Simulation summary

- RhNiRu (space group No. 107): r²SCAN+rVV10 calculated Eg 0.00 eV
- YCdRbBr₅Cl (space group No. 1), under uniaxial strain of +2% in the [001] direction, other dimensions fixed: r²SCAN+D3(BJ) calculated smallest direct gap 3.984 eV
- ordered Cd₀.₂₅Hg₀.₂₅Zn₀.₅S (space group No. 160), uniaxial strain ε = -1.5% along [112̄0]: LDA strain energy per atom 0.999 meV per atom, uniaxial stress (tension positive) -0.996 GPa
- delafossite PdCoO₂: r2SCAN volume 10.2 Å³/atom
- Ga₂In₂NSb₃ (space group No. 156), [112̄0], [0001] shear strain component = +3.6%: HSE06 density of electronic states g(E) within roughly 0.2 eV on either side of the Fermi level 0.111 states/eV per atom, strain energy per atom 2.675 meV per atom, shear component of the stress tensor 0.888 GPa
- Ni₃Co (space group No. 166), biaxially strained by +2.4% in the (0001) plane: r²SCAN+rVV10 density of electronic states g(E) within roughly 0.2 eV on either side of the Fermi level 1.146 states/eV per atom, Fermi-surface average of vF 3.215 10⁵ m/s, spin polarization P close to the Fermi level -75.50 %, maximum atom-resolved spin moment 1.969 μ_B, strain energy per atom 18.27 meV per atom, average in-plane stress (σxx + σyy)/2 (tensile > 0) 10.57 GPa [observed: unstrained Ni3Co (Fm-3m): ordered moment = 1.9 μB (for Co, neutron diffraction)]
- Mo₂WVS₆Se₂ (space group No. 1): LDA (remark: doubtful: it includes the strain energy of another functional's geometry) mixing energy relative to WMoS₃Se and VMoS₃Se in the Cm structure -1.174 meV per atom
- ZrTaV10 (space group C2/m): HSE06 (remark: doubtful: it includes the strain energy of another functional's geometry) formation energy 0.11 eV atom⁻¹
- LaRbF₄ (space group No. 123): HSE06 calculated smallest direct gap 8.976 eV
- YGa2Ge2 (space group P-3m1): MACE-MPA-0 (machine-learned potential) Hill-averaged shear modulus GH 21.97 GPa, Hill Young's modulus EH 58.68 GPa, elastic stiffness constant C11 81.09 GPa, elastic stiffness constant C12 51.95 GPa, elastic stiffness constant C13 42.04 GPa, elastic stiffness constant C33 100.0 GPa
- Cu₉Au₂Pt (space group No. 164): optPBE-vdW formation energy -0.09 eV atom⁻¹
- InTe (space group No. 166): HSE06+D3(BJ) calculated smallest direct gap 0.938 eV [observed: InTe (tetragonal TlSe-type, I4/mcm): band gap = 0.4 eV (77 K, scanning tunnelling spectroscopy)]
- Pt₂TiSr (space group No. 65): PET-OMat-S (machine-learned potential) maximum zone-centre phonon frequency ω_max of the modelled cell 235.3 cm⁻¹
- chalcopyrite CuBS₂, uniaxial strain ε = -0.5% along [110]: r2SCAN average transverse strain 0.126 %
- AgLaSi (space group No. 109), biaxially strained by +1.2% in the (001) plane: r2SCAN volume 24.2 Å³/atom
- ordered Al₂Sn₀.₅Si₀.₅Te (space group No. 82): r2SCAN formation energy -0.17 eV atom⁻¹
- Bi₂PbS₄ (space group No. 166): r²SCAN+rVV10 frequency of the lowest Γ-point optical mode (negative values denote imaginary frequencies) 31.04 cm⁻¹
- 1T-HfSe₂ (space group No. 164), biaxially strained by +1.5% in the (0001) plane: M08-SO calculated Eg 3.41 eV [observed: unstrained HfSe2 (P-3m1): band gap = 1.13 eV]
- ordered MgS₀.₈Te₀.₂ (space group No. 119): PBE0-1/3 (remark: without LO-TO splitting) highest-frequency Γ mode without LO–TO splitting 395 cm⁻¹
- GaPtV (space group No. 216): r2SCAN ρ_calc 10.48 g/cc, avg. NN distance rNN 2.532 Å, lattice parameter a 5.848 Å, ⟨dNN⟩ (V site, 4-fold coordination) 2.532 Å
- Cd₃SbCl₃ (space group No. 6): HSE06 formation energy -0.82 eV atom⁻¹
- Ni₂Pt₇ (space group No. 162), pressure: 7.5 GPa: HSEsol magnetic moment 0.48 μB per atom
- GaPt₃ (space group No. 69): PET-OMat-S (machine-learned potential) maximum zone-centre phonon frequency ω_max of the modelled cell 180.9 cm⁻¹
- HgGeF₆ (space group No. 148): r²SCANh+SOC calculated smallest direct gap 4.368 eV